DFT results

compound; space group; system; functional; remark; result; experimental value
Ti5Mo; Cmmm; -; LDA (VWN); -; DOS near EF (about ±0.2 eV) 1.466 states/eV per atom; -
CrCo5; P-62m; -; PBEsol+SOC; doubtful; "DOS near EF (about ±0.2 eV) 1.081 states/eV per atom; largest local spin magnetic moment μ_spin 1.244 μB; maximum absolute local orbital moment 0.042 μB"; -
LaTi2Si4; I4/mmm; on the lattice of LaTi2Ga4; HISS; -; DOS near EF (about ±0.2 eV) 0.292 states/eV per atom; -
VMoN; P4/nmm; -; PBEsol; -; DOS near EF (about ±0.2 eV) 0.552 states/eV per atom; -
face-centered tetragonal In; -; +0.8% uniaxial strain along [110]; r2SCAN+SOC; -; "DOS near EF (about ±0.2 eV) 0.402 states/eV per atom; average vF 16.37 10⁵ m/s; ħω_p (directional average) 10.48 eV; orientation-averaged ρλ product 7.624 10⁻¹⁶ Ω m²"; unstrained In (I4/mmm): plasma energy 10.9 eV (unrestricted Drude plus two-Lorentz fit)
Fe3N; P6322; -; optB88-vdW; -; "DOS near EF (about ±0.2 eV) 0.939 states/eV per atom; spin polarization around the Fermi energy -32.92 %; largest local spin magnetic moment μ_spin 1.888 μB"; ordered moment 2.2 μB (powder, for Fe, 4.2 K, time-of-flight neutron diffraction)
BaSi2; P6/mmm; -; M06-SX; -; "DOS near EF (about ±0.2 eV) 0.418 states/eV per atom; average vF 7.946 10⁵ m/s"; -
ZnInGe3; Cm; -; OFR2; doubtful; DOS near EF (about ±0.2 eV) 0.269 states/eV per atom; -